First-principles data

formula & space group & case & experimental value & method & remark & result \\
\hline
CaMg2Sb2 & P-3m1 & - & - & PET-OMat-S (machine-learned potential) & - & formation energy -0.71 eV atom⁻¹ \\
In2AlGaSb4 & R3m & 1/1 SL & - & PBE+D3(BJ) & doubtful & Voigt–Reuss–Hill shear modulus 22.14 GPa; Young's modulus (Voigt–Reuss–Hill average) 57.25 GPa; stiffness matrix element C11 77.33 GPa; stiffness matrix element C12 34.29 GPa; stiffness matrix element C13 25.28 GPa; stiffness matrix element C33 90.08 GPa \\
BiSbSe3 & - & nanosheet, 180°-twisted bilayer, Se-on-Sb stacking & - & rev-vdW-DF2 & - & E_vac − E_VBM 5.61 eV \\
ZrTiSe2S2 & P-3m1 & 2/2 SL & - & LDA & - & formation energy -1.47 eV atom⁻¹ \\
MoWS2Se2 & P-6m2 & 1/1 SL & MoWS2Se2 (alloy, P63/mmc): optical gap 1.74 eV (nanostructure, UV-Vis absorbance) & HSE06@PBE & - & calculated energy band gap 1.16 eV \\
HgZnSSe & P3m1 & - & - & PBEsol & - & formation energy -0.43 eV atom⁻¹ \\
In4AsPSb2 & P-42m & 1/1 SL & - & PBE & - & volume per atom 32.1 A^3/atom \\
TiSnS2Se2 & P3m1 & - & - & PBE+D3(BJ) & - & cell parameter a 3.603 angstrom; lattice constant c 11.63 angstrom; D_calc 4.933 g/cm³; mean nearest-neighbor separation 2.546 angstrom; avg. distance from Se to its 3 NNs 2.630 angstrom \\
WSeTe & - & nanosheet & - & HSE06@PBE & doubtful & E_vac − E_VBM 5.44 eV \\
Ge2P2Te & - & nanosheet & - & r²SCAN+D3(BJ) & - & E_vac − E_F 5.04 eV \\
HfZrN & Cmmm & 1/1 SL & - & SevenNet-l3i5 (machine-learned potential) & - & Voigt–Reuss–Hill shear modulus 55.77 GPa; Young's modulus (Voigt–Reuss–Hill average) 151.0 GPa; highest Γ-point phonon frequency of the simulation cell 472.9 cm^-1; ν_H 0.353; polycrystalline longitudinal elastic wave velocity v_l 5.003 km/s; v_t (polycrystal) 2.381 km/s \\
WZ AlAs & - & - & AlAs (zincblende, F-43m): band gap 2.13 eV (300 K) & HSE06 & - & calculated energy band gap 2.43 eV \\
cubic perovskite SrTaO3 & Pm-3m & - & - & PBE & doubtful & electronic density of states near the Fermi level (within about 0.4 eV) 0.225 states/eV per atom \\
SiGeO4 & F-43m & 1/1 SL & - & LDA & - & volume per atom 18.5 A^3/atom \\
VSSe & - & nanosheet & - & PBE+D3(BJ) & doubtful & formation energy -0.72 eV atom⁻¹ \\
AlGaAsSb & Pm & 1/1 SL & - & PET-OMAD-S (machine-learned potential) & - & formation energy -0.21 eV atom⁻¹ \\
CsKNa2Au4 & Pmmm & 2/2 SL & - & MACE-MPA-0 (machine-learned potential) & - & formation energy -0.27 eV atom⁻¹ \\
MoSe2 & - & nanosheet, bilayer, one layer rotated by 180°, Se directly above Se & - & PBE+SOC & - & E_vac − E_CBM 3.82 eV \\
Li2Mg2BiAs & P4mm & 1/1 SL & - & PET-OMat-S (machine-learned potential) & - & incompressibility 41 GPa \\
TiAl & P-6m2 & 1/1 SL & - & EAM (force field) & - & volume per atom 16.6 A^3/atom \\
ScInO3 & P63/mmc & - & - & SevenNet-l3i5+D3(BJ) (machine-learned potential) & - & formation energy -2.56 eV atom⁻¹ \\
CdZnS2 & P-4m2 & - & - & revPBE & - & CBM effective mass 0.15 m0 \\
GeBiSbTe4 & - & nanosheet, 2L, θ = 180°, Te aligned over a deeper Te atom & - & LDA & doubtful & E_vac − E_F 5.42 eV \\
Sn2Si3Ge3 & Pm & 1/1 SL & - & GFN1-xTB (tight binding) & - & Voigt–Reuss–Hill shear modulus 29.05 GPa; Young's modulus (Voigt–Reuss–Hill average) 77.11 GPa; highest Γ-point phonon frequency of the simulation cell 457.4 cm^-1 \\
PbBi2Te4 & - & nanosheet, parallel-stacked bilayer, Te on top of Te & - & rev-vdW-DF2 & - & calculated energy band gap 0.87 eV \\
ScAlIn2N4 & P2/m & 1/1 SL & - & PET-OMat-S (machine-learned potential) & - & incompressibility 180 GPa \\
Fe4Co2AgAu & Pmmm & 1/1 SL & - & PET-OMat-S (machine-learned potential) & - & Voigt–Reuss–Hill shear modulus 48.95 GPa; Young's modulus (Voigt–Reuss–Hill average) 128.6 GPa \\
gray antimony (Sb) & - & - & - & r2SCAN & doubtful: the k-mesh, or the interpolation on it, may be too coarse & electronic density of states near the Fermi level (within about 0.4 eV) 0.135 states/eV per atom \\
Nb2TiMoN4 & P-3m1 & 1/1 SL & - & PBE & - & volume per atom 10.4 A^3/atom \\
Cr2Se2Te & - & nanosheet, 180°-twisted bilayer, Te-on-Cr stacking & - & rev-vdW-DF2 & - & cell parameter a 3.663 angstrom; mean nearest-neighbor separation 2.581 angstrom; separation of the outermost nuclei along the surface normal 15.43 angstrom; spacing d between monolayer centers in the bilayer 9.319 angstrom \\
LiMgBi & P4/nmm & - & - & PBEsol & - & electronic density of states near the Fermi level (within about 0.4 eV) 0.201 states/eV per atom \\
BaSrO4 & C2/m & 2/2 SL & - & PBEsol & - & reciprocal of the direction-averaged inverse hole effective mass 1.855 m0 \\